CuFe4Li3O12 (Immm, No. 71) | r2SCAN | volume 8.9 Å³ per atom
RbS4TbZn2 (P-3m1, No. 164) | r2SCAN+rVV10 | volume 23.2 Å³ per atom
Au3C6KN6Ni (P312, No. 149) | r2SCAN | volume 18.1 Å³ per atom
AgF3 (C2/c) | r2SCAN | volume 14.3 Å³ per atom
KSe2Ti (R-3m, No. 166) | PBE | volume 24.4 Å³ per atom
niobium sesquioxide (P4/m, No. 83) | r2SCAN | volume 12.1 Å³ per atom
Rh8Zn (I4/mmm, No. 139) | r2SCAN | volume 13.8 Å³ per atom
Al3Cu3Si2Ta4 (Pm, No. 6) | PBE | volume 14.3 Å³ per atom
Cs2TeO3 (P321) | PBE | volume 28.2 Å³ per atom
OsRuTa (Pnma, No. 62) | PBE | volume 15.4 Å³ per atom
AuCuI2 (Cmme, No. 67) | r2SCAN+rVV10 | volume 29.0 Å³ per atom
OZr6 (P-31m, No. 162) | r2SCAN | volume 20.5 Å³ per atom
FeNaO3 (Fd-3m, No. 227) | PBE | volume 11.5 Å³ per atom
Al9Cu3Ni4 (Pm-3m, No. 221) | r2SCAN | volume 12.6 Å³ per atom
AsMg3Sb (C2/m, No. 12) | r2SCAN+rVV10 | volume 26.8 Å³ per atom
Al3CoGd (Pm-3m, No. 221) | r2SCAN | volume 18.1 Å³ per atom
Mn12F23 (Imm2) | r2SCAN+U+rVV10 | volume 13.2 Å³ per atom
BrI3Ta (Pm, No. 6) | r2SCAN+rVV10 | volume 34.9 Å³ per atom
BiInTe3 (P3m1, No. 156) | r2SCAN+rVV10 | volume 36.4 Å³ per atom
CrFeLi2O4 (R-3m, No. 166) | r2SCAN+U | volume 8.9 Å³ per atom
PtZn (Pm-3m, No. 221) | PBE | volume 14.6 Å³ per atom [lab value: PtZn (P4/mmm): volume = 14.40 Å³/atom (diffraction)]
AsIK4 (I41/amd, No. 141) | r2SCAN | volume 44.4 Å³ per atom
brannerite-type magnesium metavanadate (C2/m, No. 12) | r2SCAN | volume 11.2 Å³ per atom [lab value: volume = 11.28 Å³/atom (diffraction)]
MgNiO2 (P2/m, No. 10) | r2SCAN+U | volume 9.2 Å³ per atom